SevenNet-0 (machine-learned potential) run on Ba2PdCuP2 (space group P-6m2) finished: bulk modulus B_0 = 60 GPa
HSE06 run on PtGeS (space group Pca21), (100) surface, 11.7 Å film finished: theoretical band gap E_g = 0.5 eV
rVV10 run on HfSe2Te2Ti (space group Cm), nanosheet, 2L finished: DOS near E_F (about ±0.2 eV) = 0.280 states/eV per atom
PBEsol run on Ca2CoN2Ni (space group Pmmm), neutral V_N center (next to 2 Co), 24 atoms per supercell finished: degree of spin polarisation around E_F = -29.05 %, total magnetic moment per cell = 3.011 μ_B, maximum spin magnetic moment on a single atom = 1.207 μ_B
r2SCAN run on chalcopyrite-type zinc germanium phosphide finished: bulk modulus B_0 = 84 GPa; vs experiment: bulk modulus = 79 GPa (energy-dispersive x-ray diffraction in a diamond anvil cell)
PBEsol run on S2SeY4 (space group R-3m) finished: mean atomic volume = 23 A^3/atom
PBEsol run on cubic magnesium silicide, Pb_Mg center, substitution level 1/16 finished: substitution energy E_sub = 1.2 eV
r2SCAN+SOC run on In2Mg6Rh (space group P31m), Cd_In center, substitution level 1/12 (remark: doubtful: it includes the strain energy of another functional's geometry) finished: substitution energy E_sub = 0.2 eV